Simulation summary

vdW-DF run on orthorhombic CrSCl (Pmmn, #59) finished: largest spin moment on one atom = 3.098 μB
DFT-r2SCAN run on cubic MoO2 (Fm-3m, #225) finished: largest spin moment on one atom = 1.458 μB
rSCAN run on Rb2TlFeO4 (I-4) (remark: not the ground state) finished: largest spin moment on one atom = 3.889 μB
DFT-PBEsol run on trigonal FeCsS2O8 (P-3, #147) (remark: not the ground state) finished: largest spin moment on one atom = 3.952 μB
HISS run on monoclinic MoZnO4 (P2/c, #13), As at the Zn position, sublattice concentration 1/4 (remark: doubtful: differences from other cells or methods may come from unequal k-meshes, smearings or other settings) finished: largest spin moment on one atom = 0.510 μB
optB88-vdW run on trigonal Mn2SrF6 (P-31m, #162) finished: largest spin moment on one atom = 4.602 μB
r2SCAN+rVV10 run on tetragonal AlFeLa2O6 (I4/m, #87) (remark: not the ground state) finished: largest spin moment on one atom = 4.034 μB
DFT (LDA) run on UPt (Cmcm) (remark: doubtful: this method may have relaxed the cell to another structure than the given one) finished: largest spin moment on one atom = 0.414 μB
HSE12 run on VNbO4 (C2/c), (110) surface, 8.8 Å film finished: largest spin moment on one atom = 1.633 μB
r2SCAN+D3(BJ)-ATM run on tetragonal RuCs4O4 (I4/m, #87), (001) surface plane, film thickness 5.9 Å (remark: not the ground state) finished: largest spin moment on one atom = 1.164 μB
DFT-r2SCAN run on orthorhombic MnBa2S3 (Pnma, #62) (remark: not the ground state) finished: largest spin moment on one atom = 4.296 μB; vs experiment: ordered moment = 3.38 μB (orthorhombic Pnma, single crystal, for Mn, 4 K, single-crystal neutron diffraction)
DFT-r2SCAN run on Sr4MoAlO8 (Cmmm) (remark: doubtful: differences from other cells or methods may come from unequal k-meshes, smearings or other settings) finished: largest spin moment on one atom = 0.587 μB
DFT-PBEsol run on rhombohedral Cu3Ni (R-3m, #166), (11-20) surface plane, film thickness 3.7 Å finished: largest spin moment on one atom = 0.614 μB
r2SCAN+D3(BJ) run on tetragonal MoVO5 (P4/n, #85) finished: largest spin moment on one atom = 0.723 μB; vs experiment: ordered moment = 0.41 μB (for V, 2 K, neutron powder diffraction)
EV93 run on monoclinic CuGeO3 (C2/m, #12), 2D sheet, 1L nanosheet (remark: not the ground state) finished: largest spin moment on one atom = 0.632 μB
DFT-HSE06 run on tetragonal VGeO4 (I4_1md, #109) finished: largest spin moment on one atom = 1.019 μB, median energy of the optical transitions = 8.672 eV